Calculated properties

Task: estimate the PET-OMat-S (machine-learned potential) result for SnCo2Fe3MnSi (space group P-4m2).
Answer: alloy formation enthalpy from the P-4m2 parent compounds Mn4Co2SnSi and Fe4Co2SnSi -1.883 meV per atom

Q: What does r2SCAN give for Zn2AuTi (space group F-43m)?
A: The computed VBM–CBM gap is 0.00 eV.

Q: What does r2SCAN+SOC give for V2Nb3CN4 (space group P3m1)?
A: The electronic DOS in a window of about ±0.4 eV centered on the Fermi energy is 0.380 states/eV per atom.

Task: estimate the r2SCAN-L result for Ir substituting for Al in PdAl (space group P213) (1 in 16).
Answer: electronic DOS in a window of about ±0.4 eV centered on the Fermi energy 0.377 states/eV per atom

Q: What does r2SCAN give for the Pd_{Pt} (q = 0) defect in CuPdPtFe (space group I-4m2) (32-atom cell)?
A: The electronic DOS in a window of about ±0.4 eV centered on the Fermi energy is 0.407 states/eV per atom, the spin polarization near the Fermi level is -41.02 %, the total spin magnetic moment of the cell is 32.05 Bohr magnetons and the largest local magnetic moment (spin contribution) is 3.477 Bohr magnetons.

Task: estimate the HSE03 result for InCuSTe (010) (space group Cc) (8.2 Å film).
Answer: valence band maximum below the vacuum level 5.48 eV

Task: estimate the r2SCAN+rVV10 result for Zn4NiPtScLa (space group Amm2).
Answer: volume per atom 17.6 A^3/atom

Q: What does HSE06 give for the (11-20) surface of Al5P2AsSb2 (space group R3m) (6.1 Å film)?
A: The computed VBM–CBM gap is 0.63 eV.

Task: estimate the r2SCAN result for the Sc_{Pt} (q = 0) defect in AuPt2Sc3 (space group P4/mmm) (24-atom cell, from the pure elements).
Answer: formation energy E_f 2.75 eV

Q: What does r2SCAN give for Li substituting for Na in CsNa2H3 (space group Immm) (1 in 18)?
A: The energy of substitution is -0.14 eV.

Q: What does PBEsol give for a neutral In vacancy (next to 1 As, 2 In and 3 Sb) in In3AsSb2 (space group P1) (36-atom cell)?
A: The average outward displacement of the defect's nearest neighbors is -0.283 angstrom and the maximum displacement of a host atom from its unrelaxed position is 0.724 angstrom.

Q: What does r2SCAN give for IrCo3Mo4 (space group Pmm2)?
A: The crystallographic density D_x is 11.76 g/cm^3, the avg. NN distance r_NN is 2.609 angstrom, the mean separation ⟨d⟩ between iridium and its 12 closest neighbors is 2.669 angstrom and the mean separation ⟨d⟩ between cobalt and its 12 closest neighbors is 2.651 angstrom.

Task: estimate the r2SCAN result for V4AgAuS8 (space group Cm).
Answer: R at 589 nm 45.35 %, optical constant n at 589 nm 3.299, optical constant n at 193 nm 1.518 and optical extinction coefficient at a wavelength of 193 nm 1.962

Q: What does PBEsol give for Zn6Au8TiHf (space group Cmmm)?
A: The formation energy is -0.29 eV atom⁻¹.

Task: estimate the r2SCAN+D4 result for the Bi_{Te} defect (site 2 of 5) in AlGa3SeTe5 (space group Cm) (1 in 15) (remark: doubtful).
Answer: total spin magnetic moment of the cell 0.223 Bohr magnetons and largest local magnetic moment (spin contribution) 0.028 Bohr magnetons

Q: What does mBEEF give for a (100) surface slab of HfGe2BiO8 (about 10 Å thick, with Se for the outermost O) (remark: doubtful)?
A: The electronic DOS in a window of about ±0.2 eV centered on the Fermi energy is 0.131 states/eV per atom.

Q: What does r2SCAN give for the Sb_{Pd} (q = 0) defect (site 3 of 5) in Au3Pd12Sb (space group P4/mmm) (32-atom cell)?
A: The average outward displacement of the defect's nearest neighbors is 0.002 angstrom and the maximum displacement of a host atom from its unrelaxed position is 0.040 angstrom.

Q: What does MS0 give for the Mg_{In} defect in BiInAg4 (space group F-43m) (1 in 4) (remark: doubtful)?
A: The energy of substitution is -0.56 eV.

Q: What does vdW-DF2 give for a neutral Ni vacancy in Sr3NiAg (space group P-1) (30-atom cell)?
A: The electronic DOS in a window of about ±0.4 eV centered on the Fermi energy is 0.856 states/eV per atom.

Task: estimate the SevenNet-l3i5 (machine-learned potential) result for AgCu2LiO4 (space group Pmm2) (remark: doubtful: the cell and its end members may not have kept one structure).
Answer: alloy formation enthalpy from the Pmmm parent compounds Cu3AgO4 and Li3AgO4 -81.81 meV per atom

When WSeS (P3m1) is measured, the optical gap is 1.89 eV (film, 1 layer, 4 K, reflectance contrast and photoluminescence).
Task: estimate the HSE06+D3(BJ) result for tungsten sulfide selenide (space group Cm).
Answer: computed VBM–CBM gap 1.56 eV

Task: estimate the SCAN+rVV10 result for a (110) surface slab of Al2PAs (about 8 Å thick, with N for the outermost As).
Answer: conduction band minimum below the vacuum level 3.89 eV

Task: estimate the PBEsol result for the P_{N} defect (site 3 of 6) in TiZrN2 (space group P4mm) (1 in 24).
Answer: energy of substitution 4.45 eV

Task: estimate the HISS+SOC result for InPd2Ti (110) (space group Fm-3m) (4.5 Å film).
Answer: workfunction 4.24 eV